Simulation summary

HISS run on monoclinic ordered Hf0.5Ti0.5Se1.5Te0.5 [Pm], freestanding sheet, 2 layers (remark: doubtful) finished: computed minimum direct band gap = 0.395 eV
HSEsol run on alpha-RuP4 [P21/c], (010) surface, 4.7 Å film finished: computed minimum direct band gap = 0.993 eV [experimental value: bulk RuP4 (r, CdP4 type, P21/c): band gap = 0.38 eV (powder, 300 to 500 K, thermal gap, twice the resistivity activation energy, resistivity vs temperature)]
r²SCAN+D4 run on Bi2O3 [Pbcn] finished: computed minimum direct band gap = 2.460 eV [experimental value: Bi2O3 (β, tetragonal, P-421c): band gap = 2.58 eV]
HSE06+D3 run on AlPS4 [C2/m], sheet, 2 layers finished: computed minimum direct band gap = 3.368 eV
HISS run on trigonal La2GeI2 [P-3m1], freestanding sheet, 3 layers finished: computed minimum direct band gap = 0.896 eV
hybrid DFT (HSE06) run on Ag2CdSiSe2Te2 [Fmm2], (110) surface, 15.1 Å film finished: computed minimum direct band gap = 1.967 eV
HLE16 run on trigonal BiF3 [P-3c1] finished: computed minimum direct band gap = 6.430 eV
HSE06+D3(BJ) run on monoclinic ReWTaS6 [Cm] finished: computed minimum direct band gap = 1.684 eV, hole effective mass (harmonic mean over directions) = 0.715 m0
hybrid DFT (HSE06) run on trigonal Al2GaN2P(11-20) [P3m1], 6.7 Å film finished: computed minimum direct band gap = 1.864 eV
hybrid DFT (HSE06) run on CdHg2Zn2Te5 [I-4m2], (100) surface, 4.5 Å film finished: computed minimum direct band gap = 2.239 eV
HSE12s run on orthorhombic Hg2MgSSe2(0 1 0) [Cmc21], 7.3 Å film finished: computed minimum direct band gap = 2.109 eV
hybrid DFT (HSE06) run on TiRuO3 [P21/m], (001) surface, 13.4 Å film finished: computed minimum direct band gap = 2.297 eV
hybrid DFT (HSE06) run on monoclinic CaRbBrI2(0 1 0) [P21/m], 4.6 Å film finished: computed minimum direct band gap = 5.080 eV
WC run on tetragonal Si3Ge2Sn [I-4m2] finished: computed minimum direct band gap = 0.208 eV
DFT-PBEsol run on MgPb2SSe2 [P3m1] finished: computed minimum direct band gap = 0.537 eV
hybrid DFT (HSE06) run on monoclinic Cd3PbS4(0 1 0) [Cm], 8.4 Å film finished: computed minimum direct band gap = 2.359 eV
SCAN run on LiC2HO2 [P-1] (remark: doubtful: the result may owe much to the strain of another method's geometry) finished: computed minimum direct band gap = 3.613 eV
hybrid DFT (HSE06) run on Al2NP [Pmc21], (110) surface, 9.0 Å film finished: computed minimum direct band gap = 2.714 eV
hybrid DFT (HSE06) run on AlBN2 [P-4m2], (100) surface, 7.0 Å film finished: computed minimum direct band gap = 3.711 eV
hybrid DFT (HSE06) run on orthorhombic AgScSe2(1 0 0) [P212121], 9.9 Å film finished: computed minimum direct band gap = 1.859 eV
hybrid DFT (HSE06) run on wurtzite-stannite ZnAg2GeS4(1 1 0), 10.2 Å film finished: computed minimum direct band gap = 2.568 eV [experimental value: bulk ZnAg2GeS4 (tetragonal, I-42m): band gap = 2.5 eV]
N12-SX run on cubic RhTiAs [F-43m] finished: computed minimum direct band gap = 2.476 eV
N12-SX run on HgZn2SSe2 [I-4m2], (100) surface, 6.0 Å film finished: computed minimum direct band gap = 2.061 eV
HSEsol run on monoclinic Ag2GeS3(0 1 0) [Cc], 18.1 Å film finished: computed minimum direct band gap = 1.845 eV [experimental value: bulk Ag2GeS3 (Cmc21): smallest direct gap = 2.13 eV (powder, UV-vis diffuse reflectance)]
DFT (r2SCAN) run on BaCaZnP2 [Cmc21], (100) surface, 8.3 Å film finished: computed minimum direct band gap = 1.120 eV
BEEF-vdW run on tetragonal GaNa3I4 [I4/mmm] finished: computed minimum direct band gap = 2.354 eV
TASK run on Mg3Hf2TiN6 [C2/m], (100) surface, 19.8 Å film finished: computed minimum direct band gap = 1.631 eV
hybrid DFT (HSE06) run on orthorhombic ordered Sn0.5Ge0.25Si0.25O2 [Imm2] finished: computed minimum direct band gap = 3.792 eV, hole effective mass (harmonic mean over directions) = 1.377 m0
HSEsol+SOC run on tetragonal Al2BaS4(1 0 0) [I422], 11.5 Å film finished: computed minimum direct band gap = 4.377 eV [experimental value: bulk Al2BaS4 (cubic, Pa-3): band gap = 4.1 eV]
WC run on trigonal ordered In0.5Al0.5P0.5Sb0.5(11-20) [P3m1], 8.5 Å film finished: computed minimum direct band gap = 1.265 eV
HISS+SOC run on monoclinic Bi2BaO4 [C2/m], freestanding sheet, 2 layers finished: computed minimum direct band gap = 4.176 eV
r²SCAN-L run on hexagonal BiSeBr [P63mc], freestanding sheet, 4 layers finished: computed minimum direct band gap = 1.016 eV [experimental value: BiSeBr (Pnma): smallest direct gap = 1.54 eV (film, room-temperature photoluminescence peak)]